* AlW (space group P4/mmm): LDA cell volume per atom 14.8 A^3/atom
* ZnBeTe2 (space group P3m1): PET-OMat-S (machine-learned potential) incompressibility 49 GPa
* Ga2S2Te (space group Cc): SCAN+rVV10 cell volume per atom 25.3 A^3/atom
* ordered Al0.75Ga0.25Te0.25Se0.5S0.25 (space group Pm): rVV10 incompressibility 29 GPa
* Ba2IrO4 (space group I4/mmm), +3.6% shear strain between [100] and [001]: LAK theoretical E_gap 0.00 eV [observed: Ba2IrO4 (I4/mmm): band gap = 0.11 eV (film, 295 K, optical absorption edge)]
* ordered Sn0.25Ge0.75S2 (space group C2/m): r2SCAN+D3(BJ) (remark: without LO-TO splitting) maximum zone-center phonon frequency (no LO-TO splitting) 403 cm-1
* Ge9C (space group R3m): HSE06 cell volume per atom 20.8 A^3/atom
* ordered W0.5Mo0.5O3 (space group R3m): PBEsol (remark: doubtful) hole conductivity effective mass (directional harmonic mean) 1.728 m0